Simulation summary

When ScBa2Cu3O7 in Pmmm is calculated with DFT-PBEsol, the formation energy is -1.81 eV/atom. We ran SevenNet-0 (machine-learned potential) on pyrite-type PdS2 (remark: doubtful: the cell is unstable against strain in DFT) and found that its bulk modulus is 96 GPa. When Ag2Ni3Sn2 in C2/m is calculated with WC, the density of states within about 0.2 eV of the Fermi level is 0.644 states/eV per atom. In experiments on Pd2Si (P-62m), the volume is 13.94 Å³/atom (diffraction). When Pd2Si in P-62m is calculated with rev-vdW-DF2, the volume is 14.4 Å³/atom. When In3GaN4 in P3m1 is calculated with hybrid DFT (HSE06), the computed smallest direct gap is 0.848 eV. When SnSi3O8 in C2 ([010] axis strained uniaxially by +3%) is calculated with HSE06@PBE, the computed smallest direct gap is 5.446 eV. As measured, ZnO (P63mc) has a C33 of 209.5 GPa (hexagonal), a C44 of 44.1 GPa (zincite, single crystal, 298 K), a Poisson's ratio of 0.358 (hexagonal, polycrystal, 293 K), a longitudinal speed of sound of 5.96 km/s (Voigt-Reuss-Hill average of measured elastic constants), a transverse speed of sound of 2945 m/s (wurtzite) and a Debye temperature of 416 K (wurtzite, calorimetric, low-temperature limit). We ran DFT-PBEsol on wurtzite ZnO and found that its elastic constant C33 is 213.8 GPa, its elastic constant C44 is 36.26 GPa, its Poisson's ratio (Hill average) is 0.372, its longitudinal speed of sound in a polycrystal is 5.927 km/s, its transverse speed of sound in a polycrystal is 2.673 km/s and its elastic Debye temperature is 393.5 K. When ScAl3O6 in P-3m1 (at a pressure of 12 GPa) is calculated with DFT-PBE, the hole mass (harmonic mean over directions) is 0.826 m_e. When CdZnSSe in R3m is calculated with DFT-PBE (remark: without LO-TO splitting), the highest zone-center phonon frequency is 283 cm-1. When GeSi7C8 in P3m1 is calculated with DFT-PBE, the computed band gap is 1.96 eV. When CdHgS2 in Cm ([100] axis strained uniaxially by +0.5%) is calculated with DFT (r2SCAN), the longest distance from Cd to its first shell of neighbours is 2.556 Å and the mean transverse strain is -0.186 %. We ran DFT-PBE on BaCaO2 in P-6m2 and found that its lowest optical phonon at the zone centre (negative if imaginary) is 113.5 cm⁻¹. We ran DFT (LDA) on Si2CGe in R3m and found that its density of states at the Fermi level is 0.215 states/eV per atom and its mean Fermi velocity is 8.096 10⁵ m/s. We ran DFT-PBEsol on Ru2Pd2GeSi3 in Pm and found that its mean distance from the Ru site to its 10 nearest neighbours is 2.646 Å. We ran DFT-PBE on CoP4 in Immm and found that its volume is 15.6 Å³/atom. When Hf3Co3GeSi2 in P-6 is calculated with AM05, the volume is 14.2 Å³/atom. We ran r2SCAN+rVV10 on h-BN in P63/mmc (at a pressure of 2 GPa) and found that its mean electron effective mass is 0.48 m_e. We ran DFT-PBEsol on Cu2NiSe3 in P-6m2 (at a pressure of 6 GPa) (remark: doubtful: the smearing may have much effect on the result) and found that its largest spin moment on one atom is 0.000 μB. We ran MACE-MPA-0 (machine-learned potential) on BaCu2SnSe4 in Ama2 (-3% biaxial strain in the (001) plane) and found that its energy relative to the unstrained cell is 10.63 meV/atom and its mean in-plane stress, positive in tension is -2.171 GPa. Experiment gives unstrained MgGeN2 (Pna21) a density of 4.41 g/cm³ (X-ray density, X-ray powder diffraction). When MgGeN2 in P3m1 ([0001] axis strained uniaxially by -1.6%) is calculated with DFT-PBE, the lattice constant a is 3.255 Å, the lattice constant c is 5.331 Å, the density is 4.242 g/cm³, the mean distance to the nearest neighbour is 1.895 Å and the mean transverse strain is 0.324 %. When In3Cu5O4 in Cm is calculated with DFT-PBEsol (remark: doubtful: the average over energy may be far from the value at the Fermi level itself, and can even change the other way), the density of states within about 0.4 eV of the Fermi level is 0.203 states/eV per atom. We ran rVV10 on Sc2Ge2Te5 in P-3m1 (-3% biaxial strain in the (0001) plane, other dimensions held) (remark: doubtful) and found that its hole mass (harmonic mean over directions) is 0.684 m_e. Experimentally, unstrained PdGe (Pnma) has a volume of 15.75 Å³/atom (diffraction). We ran DFT-PBEsol on orthorhombic PdGe (-2% (010) biaxial strain) and found that its volume is 15.7 Å³/atom. When In3GaTe4 in I422 is calculated with PET-OMAD-S (machine-learned potential), the lowest optical phonon at the zone centre (negative if imaginary) is -38.40 cm⁻¹. We ran r2SCAN+rVV10 on TiNb2S4Se2 in P-3m1 (remark: doubtful: it includes the strain energy of another functional's geometry) and found that its formation energy is -1.22 eV/atom. We ran DFT-PBE on SnSiGeAs4 in P2 (-0.5% (001) biaxial strain) and found that its volume is 24.9 Å³/atom. When Al8P4Sb3As in R3m (-1.5% (0001) biaxial strain) is calculated with PET-OMAD-S (machine-learned potential), the volume is 23.2 Å³/atom. When ZrTa2N3 in C2/m (at a pressure of 2.5 GPa) is calculated with PET-MAD-S 1.6 (machine-learned potential), the volume is 11.1 Å³/atom. Experiment gives TiO2 (P42/mnm) a volume of 10.41 Å³/atom (diffraction). We ran PET-OMat-S (machine-learned potential) on TiO2 in Pnma and found that its volume is 17.1 Å³/atom. When NbWS4 in Cm ([010] axis strained uniaxially by -4.5%) is calculated with GFN1-xTB (tight binding), the volume is 15.8 Å³/atom. We ran DFT-PBE on corundum-type Rh2O3 (+0.8% (0001) biaxial strain) and found that its strain normal to the (0001) plane is -0.970 %. We ran PET-OMat-S (machine-learned potential) on Ga2AlAs3 in Imm2 (-0.8% (001) biaxial strain) and found that its lowest optical phonon at the zone centre (negative if imaginary) is 73.91 cm⁻¹.